First-principles data

According to r2SCAN+U, MgMn2Cl6 in Pnnm has a formation energy of -1.79 eV per atom.

At the r2SCAN+U level, dicalcium ferrite in P4mm shows a formation energy of -2.36 eV per atom. In experiments on Ca2Fe2O5 (Pnma), the formation enthalpy is -2130.1 kJ/mol (298 K).

At the DFT (r2SCAN) level, hexagonal La2O2S in P-3m1 (no spin) shows a formation energy of -3.46 eV per atom. In experiments on La2O2S (P-3m1), the formation enthalpy is -1724 kJ/mol (powder, average of compiled experimental values).

According to DFT (r2SCAN), K2NaAlN2 in Ibam has a formation energy of -0.39 eV per atom.

At the DFT (r2SCAN) level, AlPdHf in Pnma shows a formation energy of -0.72 eV per atom.

At the DFT (r2SCAN) level, Co2Np in R3m shows a formation energy of -0.05 eV per atom.

According to r2SCAN+U, Co4Ra3RbO12 in Pmm2 has a formation energy of -1.69 eV per atom.

At the DFT-PBE level, ThSiTe in I4/mmm shows a formation energy of -0.89 eV per atom.

According to r2SCAN+rVV10, Na2GeSe3 in Cmc21 has a formation energy of -0.84 eV per atom.

At the DFT (r2SCAN) level, CrLiKO4 in I222 shows a formation energy of -2.08 eV per atom.

At the DFT-PBE level, Zr3PrF15 in R3m shows a formation energy of -3.79 eV per atom.

According to r2SCAN+rVV10, Tl3PaS4 in I-43m has a formation energy of -0.83 eV per atom.